Computed values

Compound & Symmetry & Case & Method & Result & measured \\
\hline
Sc2O3 (scandium(III) oxide) & R-3c, #167 & - & PBE & lattice constant a 5.361 Å; unit cell dimension c 14.33 Å & - \\
Ag2O (argentous oxide) & P42/nnm, #134 & under +1.5% of biaxial strain in the (001) plane & PBEsol & lattice constant a 4.786 Å; unit cell dimension c 4.575 Å & - \\
Ru3Cu & P-6m2, #187 & point defect Ag_Cu, 11.1% Ag & PBE & lattice constant a 2.707 Å; unit cell dimension c 8.621 Å; ⟨d_NN⟩ (dopant site, 12-fold coordination) 2.746 Å; atomic volume change ΔΩ/Ω_0 1.009 % & - \\
WVS2Se2 & P3m1 & Nb substituting for W, 1 in 4 & PBE+D3(BJ) & lattice constant a 3.240 Å; unit cell dimension c 12.09 Å; ⟨d_NN⟩ (dopant site, 6-fold coordination) 2.502 Å; atomic volume change ΔΩ/Ω_0 0.759 % & - \\
CdHgZnS3 & P3m1 & - & PBEsol & lattice constant a 4.009 Å; unit cell dimension c 9.950 Å; density ρ 5.689 g cm⁻³; nearest-neighbor distance averaged over all atoms 2.426 Å; separation of the closest pair of atoms 2.313 Å & - \\
VTiMo2N4 & P-3m1, #164 & point defect O_N (next to 3 Mo and 3 V), 25% O & PBEsol & lattice constant a 2.805 Å; unit cell dimension c 11.15 Å; ⟨d_NN⟩ (dopant site, 6-fold coordination) 2.192 Å; atomic volume change ΔΩ/Ω_0 1.197 % & - \\
WMoSTe3 & Imm2 & - & rev-vdW-DF2 & lattice constant a 3.442 Å; b-axis lattice constant 27.66 Å; unit cell dimension c 5.955 Å; density ρ 8.138 g cm⁻³; nearest-neighbor distance averaged over all atoms 2.625 Å; mean nearest-neighbour (NN) distance of sulfur for a coordination number of 3 2.444 Å & - \\
C54 titanium disilicide & - & - & PBEsol & lattice constant a 4.758 Å; b-axis lattice constant 8.170 Å; unit cell dimension c 8.512 Å & a = 4.8, b = 8.268, c = 8.552 Å (diffraction, on the paper's own axes) \\